formula & space group & method & remark & result & experimental value \\
\hline
Mg2ZnGa3 & Cm & r²SCAN & - & elastic stiffness C46 6.5 GPa & - \\
monoclinic CsRb2CeCl6 & P21/c & r2SCAN+U & - & occupied Ce 4f band center relative to the valence band maximum -0.23 eV; Cl 3p electron count per atom (filled states) 5.6; occupied Cl 3p band center relative to the valence band maximum -2.90 eV & - \\
rhombohedral Mn3Sn2 & R-3m & r²SCAN & metallic, and in good metals electrons carry most of the heat & bulk/shear modulus ratio 1.04; v_l 3.92 km/s; transverse elastic wave velocity v_t 2.55 km/s; average sound velocity 2.79 km/s; Debye temperature (Θ_D) 313 K; minimum lattice thermal conductivity 0.71 W/mK & - \\
tetragonal TiTa2Sb & P42/mmc & r²SCAN & - & formation enthalpy -0.2 eV/atom & - \\
orthorhombic Sr2Rh3Ge5 & Ibam & r²SCAN & - & Sr-site V_zz 1.10 ×10²¹ V/m²; asymmetry parameter of the electric field gradient at Sr 0.75; Sr quadrupolar coupling constant C_Q (absolute value) 8.08 MHz; highest nuclear quadrupole resonance frequency of strontium 1.28 MHz & - \\
orthorhombic Ca2MgAs2 & Cmc21 & GW (G₀W₀@r2SCAN) & - & computed smallest direct band-gap energy E_g,dir 2.68 eV; renormalisation factor Z at the valence-band maximum 0.77; Z factor at the conduction band edge 0.78; bandgap calculated with spin–orbit coupling (SOC) 2.39 eV; computed minimum vertical band gap in the presence of SOC 2.64 eV & - \\
monoclinic Ca2HfTaAs4 & P2/m & r²SCAN & - & elastic stiffness C11 160 GPa; elastic stiffness C12 40.8 GPa; elastic stiffness C13 54.8 GPa; elastic stiffness C22 160 GPa; elastic stiffness C23 55.3 GPa; elastic stiffness C33 145 GPa & - \\
orthorhombic Sr8Si11 & Imm2 & r²SCAN & - & Si 3p electron count per atom (filled states) 3.4; mean energy of the filled silicon 3p states measured from the Fermi level -2.94 eV & - \\
Ca2Ni3CuGe4 & P-4m2 & r²SCAN & - & ρλ along the worst axis 21.9 ×10⁻¹⁶ Ω m² & - \\
cubic thorium disulfide & Fm-3m & r²SCAN & - & cell volume per atom 25 Å³/atom & ThS2 (Pnma): volume = 22.29 Å³/atom (diffraction) \\
tetragonal YPt2Si2 & P4/nmm & r²SCAN & - & cell volume per atom 17 Å³/atom & - \\
Sr3As2 & P-3m1 & r2SCAN+rVV10 & - & ab-plane effective electron mass 0.53 m₀; m_e* along c 0.44 m₀ & - \\